Compound & Symmetry & Case & observed & Method & Atomic volume [A^3/atom] \\
\hline
SrCaIn2Al2Te8 & P422 & - & - & HSE06 hybrid DFT & 34.5 \\
SrCuSF & P4/nmm & uniaxially strained by -2.4% along [001] & unstrained SrCuSF (P4/nmm): volume = 16.94 Å³/atom (diffraction) & r2SCAN meta-GGA & 16.7 \\
2H-TaTe2 & P63/mmc & - & TaTe2 (C2/m): volume = 26.32 Å³/atom (diffraction) & DFT-LDA & 25.4 \\
C$_{4}$Cl$_{6}$ & C2/m & at 6 gigapascals & - & vdW-DF3-opt1 & 16.6 \\